At the DFT-LDA level, FeSi-type PdGa shows a modulus of elasticity in shear of 63 GPa and an elastic modulus (E) of 168 GPa.
Experimentally, CuTe (Pmmn) has a formation enthalpy of -23.6 kJ/mol, or -0.1223 eV/atom (powder, 298 K, emf). According to DFT-LDA, vulcanite (copper monotelluride) has an enthalpy of formation of -0.04 eV atom⁻¹.
According to r2SCAN meta-GGA, the (110) facet of B2 TmCd has a γ_surf of 1.15 J/m².
At the r²SCAN+rVV10 level, the (0001) facet of Hf6ON2 [P-31m] shows a γ_surf of 2.35 J/m².
At the r2SCAN meta-GGA level, the (311) surface of columbite-type MgV2O6 [Pbcn] shows a γ_surf of 0.83 J/m².
At the NEVPT2 level, KMgP [P4/nmm] shows a Co²⁺ ⁴T_1(F) absorption band energy of 0.583 eV and a ⁴T1(P) crystal-field transition energy of divalent cobalt of 2.16 eV.
At the DFT (PBEsol) level, Sc8As4Se3 [C2/m] shows a total magnetic moment per atom of 0.00 Bohr magnetons per atom.
According to the study of a defect (r²SCAN, against HSE06's band edges), interstitial Cu in GaAl7O12 [R-3] has a defect formation enthalpy at mid-gap EF under the growth conditions most favourable to the defect of 5.32 eV and an interstitial incorporation energy of copper from its elemental phase, with the Fermi level at the centre of the band gap of 5.32 eV.
At the a learned potential, on slabs that it relaxed and DFT didn't level, distorted inverse spinel lithium copper vanadate shows a ⟨γ⟩_Wulff (MLIP-relaxed slabs, not DFT-relaxed) of 0.818 J/m², a percentage area of the dominant form in the equilibrium habit, from slabs optimised with a machine-learned interatomic potential and not DFT of 43 %, an equilibrium crystal shape (ECS) flatness (slabs relaxed by ML potential, not DFT) of 1.56, an elongation of the equilibrium crystal shape from slabs relaxed with a machine-learned potential rather than DFT of 1.15 and an ECS sphericity from MLFF-relaxed slabs without DFT relaxation of 0.86.
According to r²SCAN+rVV10, against HSE06's band edges, Ag on Cd's site in Mg4CdSe5 [P3m1] has an acceptor ionisation energy (EA − EV) of 1.01 eV, a depth ΔE of the deepest defect level from the closer of Ec and Ev of 1.01 eV, a defect emission peak energy of 1.29 eV and a classical capture barrier of 1.35 eV.
According to r²SCAN+rVV10, rock-salt yttrium bismuthide [Fm-3m] has an orientationally averaged coefficient of linear thermal expansion αL at 300 K from fully quasiharmonic r²SCAN calculations of 11.1 ppm/°C and a fraction of the positive contribution to thermal expansion canceled by modes with negative Grüneisen parameters at 300 K (r2SCAN) of 0.00 %.
According to r2SCAN meta-GGA, Ba2FeO4 [P21/c] has a Wulff shape elongation of 1.1, an ECS flatness of 1.11, a dominant facet family's share of the equilibrium crystal shape (ECS) area of 22 %, a mean specific surface energy of the Wulff polyhedron of 0.70 J/m², an energy of formation for a particle 5 nanometres in size of -2.346 eV atom⁻¹ and an equilibrium crystal shape (ECS) sphericity Ψ of 0.92.
At the r²SCAN+rVV10 level, ScCo3C [Pm-3m] shows an enthalpy of formation of -0.18 eV atom⁻¹.
At the r²SCAN+rVV10 level, the (112) surface of tetragonal SiS2 [I-42d] shows a γ_surf of 0.80 J/m².
According to r2SCAN meta-GGA, the (0001) facet of MgVO3 [R-3] has a γ_surf of 1.21 J/m².
According to DFT-LDA, Li2Mg2Cu [R-3m] has a modulus of elasticity in shear of 25 GPa and an elastic modulus (E) of 63 GPa.